First-principles data

SevenNet-0 (machine-learned potential) predicts that RhAg4 (space group I4/m) has a formation energy from the elements of 0.15 eV per atom.
r2SCAN predicts that cubic lead hafnate (space group Pm-3m) has a calculated Eg^dir of 2.941 eV. In the lab, PbHfO3 (perovskite, Pbam) shows a band gap of 3.4 eV (optical measurement).
PBE gives norsethite BaMgC₂O₆ (space group R-3c) (at 12 GPa) a cell volume per atom of 11.0 Å³/atom. Measurements on BaMgC2O6 (R32) at ambient pressure find a volume of 12.19 Å³/atom (diffraction).
PBE predicts that PtNi₅ (space group Pmmm) has a longest center-to-vertex distance in the Pt coordination polyhedron of 2.630 Å.
PBE gives stannite CCdTS a density of 4.621 g cm⁻³, an average nearest-neighbour interatomic distance of 2.378 Å, a cell parameter a of 5.634 Å, a lattice parameter c of 11.02 Å and an average S-site bond length (4 nearest neighbors) of 2.426 Å. Experimentally, it has a density of 4.77 g/cm³ (tetragonal, X-ray density) and a = 5.593, c = 10.844 Å (powder XRD).
PBEsol predicts that CsTe₂O₆ (space group R-3m) has a cell volume per atom of 15.8 Å³/atom. When it is measured, the volume is 15.55 Å³/atom (298 K, diffraction).
PBE predicts that CdMnTe2 (space group Cm) (+3% uniaxial strain along [100]) has a total magnetic moment per atom of 0.00 μB/atom.
r2SCAN gives Fe₃Ni₃AlSb (space group Amm2) an electronic DOS in a window of about ±0.2 eV centered on the Fermi energy of 0.741 states/eV per atom, a spin polarisation in the vicinity of the Fermi level of -48.35 % and a maximum local spin moment of 2.594 μB.
PBE predicts that HgSnSTe (space group P4/mmm) (at 1.5 GPa) has an electronic DOS in a window of about ±0.2 eV centered on the Fermi energy of 0.385 states/eV per atom and a Fermi-surface average of vF of 6.773 10⁵ m/s.
PBEsol gives C14 Laves phase TiFe₂ (space group P6₃/mmc) (+1% biaxial strain in the (11-20) plane) a cell parameter a of 4.659 Å, a lattice parameter c of 7.703 Å, a density of 7.391 g cm⁻³, an average nearest-neighbour interatomic distance of 2.420 Å, a shortest center-to-vertex distance in the Ti coordination polyhedron of 2.701 Å and a longest center-to-vertex distance in the Ti coordination polyhedron of 2.878 Å. In experiments on unstrained TiFe2 (C14, P63/mmc), a = 4.78, c = 7.77 Å.
PBE gives Al₄C₂Ge (space group R3m) (at 8 GPa) a cell parameter a of 3.162 Å, a lattice parameter c of 32.93 Å, a density of 3.575 g cm⁻³, an average nearest-neighbour interatomic distance of 2.091 Å, a shortest center-to-vertex distance in the Ge coordination polyhedron of 2.502 Å and a longest center-to-vertex distance in the Ge coordination polyhedron of 2.502 Å.
r2SCAN predicts that Ti₂Ru₄PtAl₃ (space group R3m) (+3% uniaxial strain along [0001]) has a cell parameter a of 4.249 Å, a lattice parameter c of 26.99 Å, a density of 9.164 g cm⁻³, an average nearest-neighbour interatomic distance of 2.591 Å, a shortest center-to-vertex distance in the Ru coordination polyhedron of 2.576 Å and a longest center-to-vertex distance in the Ru coordination polyhedron of 3.061 Å.